Simulation summary

Fe2PtPd (Pmmm) was studied in EAM (force field), where its isotropic shear modulus μ (Hill approximation) equals 57.66 GPa, its isotropic Young's modulus in the Voigt–Reuss–Hill (VRH) scheme equals 156.9 GPa, its VRH Poisson's ratio equals 0.360, its isotropic aggregate VP equals 4.475 km/s, its transverse wave speed cT in a polycrystalline solid equals 2.091 km/s and its Debye temperature ΘD from the average sound velocity equals 298.0 K.
ordered CeSn0.5Si0.5O4 (I-4m2) (-1% (110) biaxial strain) was studied in GGA-PBE (remark: without LO-TO splitting), where its top zone-centre optical mode equals 837 cm-1.
Within optB88-vdW, MnBi2S4 (R-3m) is found to have a volume per atom of 24.1 Å3/atom.
Within GFN1-xTB (tight binding), SiSn (R-3m) (-1% biaxial strain in the (11-20) plane) is found to have a wavenumber of the lowest-lying optical phonon at the Brillouin zone centre (negative if imaginary) of 33.93 cm-1.
NiPt (R-3m) was studied in GGA-PBEsol, where its electronic density of states near the Fermi level (within about 0.2 eV) equals 1.557 states/eV per atom, its average vF equals 3.188 10⁵ m/s, its spin polarization near EF equals -66.61 % and its largest single-site spin moment (m_max) equals 0.822 μ_B. As measured, Ni0.5Pt0.5 (alloy, Fm-3m) has an ordered moment of 0.28 μB (for Ni, magnetic diffuse neutron scattering).
Ga7Te10 (R32) (-1% (0001) biaxial strain) was studied in PET-MAD-S 1.6 (machine-learned potential), where its ΔE vs. the undeformed cell equals 0.960 meV/atom and its avg. in-plane stress (+ = tension) equals -0.502 GPa.
GaB5N5P (Cm) was studied in PET-MAD-S 1.6+D3(BJ) (machine-learned potential), where its formation energy equals -1.00 eV/atom.
A 2D form of GeSSe (biaxially strained in plane by +3%) was studied in GGA-PBEsol, where its wavenumber of the lowest-lying optical phonon at the Brillouin zone centre (negative if imaginary) equals 130.9 cm-1.